VASP (HSE06 on PBE+U geometries) predicts that the Li–O defect in a layer of Ga<sub>24</sub>In<sub>12</sub>N<sub>36</sub> of thickness 4 nm has a level above the valence edge of 0.6956 eV, a barrier to electron capture of 0.202 eV, a log10 of the SRH lifetime of -7.24 s and a log10 of the internal quantum efficiency at 10 A/cm² of 1.64 %. Our DFT code (r2SCAN, Freysoldt) gives lone Sn in HfO2 at Δμ(O) = −3 eV a depth of the first electron of 0.402 eV, an optical depth of the first electron of 1.54 eV, a correlation energy U of -0.255 eV and a binding energy of 0.000 eV. HSE predicts that rhombohedral KLa<sub>3</sub>P<sub>2</sub>Te<sub>2</sub> (No. 166) has a calculated band gap of 0.73 eV. r2SCAN+rVV10 predicts that the (001) surface plane of orthorhombic PdInCl<sub>7</sub> (No. 21) has an ionization potential of 8.02 eV. rev-vdW-DF2 predicts that 6R-tantalum disulfide has an energy of formation of -1.12 eV per atom. When TaS2 (phase not stated) is measured, the formation enthalpy is -354 kJ/mol (298.15 K). GGA-PBE predicts that the (211) surface plane of B2 YTl has a surface energy of 0.85 J/m². Our DFT code (rVV10) gives ITW-type SiGeO4 with 1 NH bridges a stiffness under even strain of 12.9 GPa, a static permittivity of 4.43 and a density of 2.60 g/cm³. r²SCAN predicts that hexagonal ScIr<sub>3</sub>B<sub>4</sub> (No. 176) has a volume of 10.8 Å³ per atom. In experiments on ScIr3B4 (P63/m), the volume is 10.69 Å³/atom (diffraction). GGA-PBEsol predicts that tetragonal CeZrSb (No. 129) has an energy to lift an f electron into the empty bands, in the Hubbard-I limit of 1.7 eV. r²SCAN predicts that rhombohedral RbScO<sub>2</sub> (No. 166) has an energy of formation of -2.94 eV per atom. GGA-PBEsol predicts that NdVO4 (I41/amd) has a mean surface energy of the equilibrium shape of 0.66 J/m², a share of the equilibrium shape on its main form of face of 71 %, a flatness of the equilibrium shape of 1, an elongation of the equilibrium shape of 1.97, a sphericity of the equilibrium shape of 0.82 and a formation energy of a 5 nm particle of -2.953 eV per atom. GGA-PBE gives the (210) surface plane of B2 cobalt aluminide (No. 221) (spin-paired calculation) a surface energy of 2.52 J/m². NEVPT2 predicts that orthorhombic indium molybdate (In<sub>2</sub>Mo<sub>3</sub>O<sub>12</sub>) (No. 60) has an energy of Cr³⁺'s ⁴T2 band of 1.89 eV and an energy of Cr³⁺'s ⁴T1(F) band of 2.88 eV. rev-vdW-DF2 gives rhombohedral CsSbO<sub>3</sub> (No. 148) a net moment of 0.00 μB per atom. GGA-PBEsol gives Tb2NiN (P63/mmc) a density of 9.36 g/cm³ and a states at Fermi level of 0.71 per eV per atom. r²SCAN predicts that the (100) surface of BiPtTe (P213) has a work function of 4.41 eV. r2SCAN+rVV10 predicts that tetragonal barium diuranate (BaU<sub>2</sub>O<sub>7</sub>) (No. 139) has a net moment of 0.00 μB per atom. HSE predicts that half-Heusler HfIrSb has a calculated least direct gap of 1.76 eV. r²SCAN predicts that KZrSe2 (R-3m) has a density of 4.69 g/cm³, an energy above competing phases of 11 meV/atom, a cohesive energy of 4.47 eV/atom and a states at Fermi level of 0.47 per eV per atom. VASP (mBJ) gives a 1.15 µm, 1×10¹⁵ cm⁻³ doped AlGaAs<sub>2</sub> layer (remark: an upper limit) a log10 of the tunnelling current at breakdown of -20 A/cm². HSE predicts that orthorhombic Ag<sub>2</sub>HfS<sub>3</sub> (No. 64) has a calculated least direct gap of 2.28 eV and a calculated band gap with spin-orbit coupling of 1.95 eV. GGA-PBE predicts that the (001) surface plane of monoclinic PtAu (No. 6) has a surface energy of 0.98 J/m². r²SCAN gives tetragonal TiCo<sub>2</sub>Ni (No. 123) a density of 8.06 g/cm³, a cohesive energy of 4.97 eV/atom and a states at Fermi level of 0.532 per eV per atom. r2SCAN+rVV10 predicts that the (210) surface plane of rock-salt vanadium nitride has a surface energy of 2.00 J/m². HSE predicts that TlSe-type InGaSe<sub>2</sub> (No. 140) has a calculated least direct gap of 0.17 eV. GGA-PBEsol gives 3C-SiC (F-43m) a net moment of 0.00 μB per atom. GGA-PBE predicts that NiPt2B2 (R-3m) has a net moment of 0.00 μB per atom. G₀W₀@r2SCAN predicts that NiAs-type magnesium telluride (start: r²SCAN) has a least direct gap by G0W0 from r2SCAN of 3.38 eV and an excess of the least direct gap over the band gap by G0W0 from r2SCAN of 1.30 eV. In experiments on MgTe (F-43m), the band gap is 3.5 eV (quoted in the Experimental column of Table 1). r2SCAN+rVV10 gives tetragonal LaNiSb<sub>2</sub> (No. 129) an energy of formation of -0.86 eV per atom. r²SCAN gives cubic LiPd<sub>2</sub>Pb (No. 225) a net moment of 0.00 μB per atom. PBEsol+DMFT at 600 K, paramagnetic gives tetragonal Sr<sub>2</sub>CoO<sub>4</sub> (No. 139) (double counting: following, kelvin: 600) a paramagnet's gap by DMFT of 0.0 eV, a paramagnet's largest lasting local moment along one axis by DMFT of 1.9 μB and a largest instantaneous local moment along one axis by DMFT of 2.24 μB. HSE predicts that Ruddlesden-Popper barium orthostannate (No. 139) has a calculated least direct gap of 4.72 eV.